{"compound": "inverse spinel magnesium thioindate", "space_group": "Imma", "method": "PBE0", "calculated E_gap [eV]": 2.68}
{"compound": "BaTi5O11", "space_group": "P21/c", "method": "HSE06 hybrid DFT", "calculated E_gap [eV]": 4.38}
{"compound": "YCd₄O(BO₃)₃", "space_group": "Cm", "method": "RPBE", "calculated E_gap [eV]": 1.97}
{"compound": "Ag₂VI₃O₁₁", "space_group": "Pbca", "method": "revPBE", "calculated E_gap [eV]": 1.29}
{"compound": "CuSO4·5H2O", "space_group": "P-1", "method": "HSE06 hybrid DFT", "calculated E_gap [eV]": 4.37}
{"compound": "rock salt zirconium(IV) carbide", "space_group": "Fm3̄m", "method": "BLYP", "calculated E_gap [eV]": 0.00}
{"compound": "Ba₂BiInSe₅", "space_group": "Cmc2₁", "system": "geometry from r2SCAN plus rVV10 nonlocal correlation", "method": "DD-RSH-CAM with spin-orbit coupling", "calculated E_gap [eV]": 1.91, "measured": "optical gap 1.4 eV (powder, 298 K, diffuse reflectance)"}
{"compound": "alpha-potassium lutetium double tungstate", "method": "B3LYP", "calculated E_gap [eV]": 5.33}
{"compound": "CsYTe₃O₈", "space_group": "R3̄", "method": "RPBE", "calculated E_gap [eV]": 3.45}
{"compound": "orthorhombic LaGaO3", "space_group": "Pnma", "method": "PBE0", "calculated E_gap [eV]": 6.19, "measured": "band gap 4.4 eV"}
{"compound": "monoclinic copper difluoride", "method": "revPBE", "calculated E_gap [eV]": 0.93}
{"compound": "CsCuZrS₃", "space_group": "Cmcm", "method": "B3LYP", "calculated E_gap [eV]": 2.00, "measured": "band gap 1.42 eV (diffuse reflectance)"}
{"compound": "calcium diiodide (CaI₂)", "space_group": "P3̄m1", "system": "geometry from r2SCAN plus rVV10 nonlocal correlation", "method": "G0W0 from HSE06", "calculated E_gap [eV]": 6.12, "measured": "band gap 6.0 eV"}
{"compound": "TlAgTe₂", "space_group": "I4̄m2", "system": "geometry from r2SCAN plus rVV10 nonlocal correlation", "method": "LAK", "calculated E_gap [eV]": 0.00, "measured": "TlAgTe2 (phase not stated): band gap 0.6 eV"}
{"compound": "P-phase NaNbO3", "space_group": "Pbcm", "system": "on the r2SCAN structure", "method": "HSE06 hybrid DFT", "calculated E_gap [eV]": 3.87, "measured": "band gap 3.28 eV (approximate)"}
{"compound": "Cs₅P₅Se₁₂", "space_group": "P4̄", "method": "optB86b-vdW", "calculated E_gap [eV]": 1.28, "measured": "optical gap 2.17 eV (approximate, absorption edge)"}
{"compound": "bismuth tellurium iodide (BiTeI)", "space_group": "P3m1", "system": "geometry from r2SCAN plus rVV10 nonlocal correlation", "method": "G0W0 from r2SCAN", "calculated E_gap [eV]": 1.88, "measured": "optical gap 0.46 eV (E parallel to c, possibly direct transition)"}
{"compound": "CsSbS₂", "space_group": "P2₁/c", "method": "B3LYP", "remark": "it relaxed far from the starting structure", "calculated E_gap [eV]": 3.13}
{"compound": "ThO2", "space_group": "Fm-3m", "method": "vdW-DF3-opt2", "calculated E_gap [eV]": 4.41, "measured": "band gap 6.0 eV (fluorite)"}
{"compound": "o-lithium tetrahydridoborate", "method": "HSE06 hybrid DFT", "calculated E_gap [eV]": 8.32}
{"compound": "HgIn₂Te₄", "space_group": "I4̄2m", "system": "geometry from r2SCAN plus rVV10 nonlocal correlation", "method": "B3LYP", "calculated E_gap [eV]": 1.45, "measured": "band gap 0.9 eV (defect stannite, single crystal, 300 K, direct, E perpendicular to c, electroreflectance)"}
{"compound": "tellurium(IV) chloride (TeCl₄)", "space_group": "C2/c", "method": "revPBE+D3", "calculated E_gap [eV]": 3.00}
{"compound": "PbBiO₂Cl", "space_group": "Cmcm", "system": "geometry: r2SCAN", "method": "DD-RSH-CAM with spin-orbit coupling", "calculated E_gap [eV]": 3.51, "measured": "optical gap 2.45 eV (at an unstated temperature, by diffuse reflectance, on a powder)"}
{"compound": "AlVTe2O8", "space_group": "P21/c", "system": "on the r2SCAN+rVV10 structure", "method": "HSE06 hybrid DFT", "calculated E_gap [eV]": 3.94, "measured": "band gap 2.9 eV (UV-vis diffuse reflectance)"}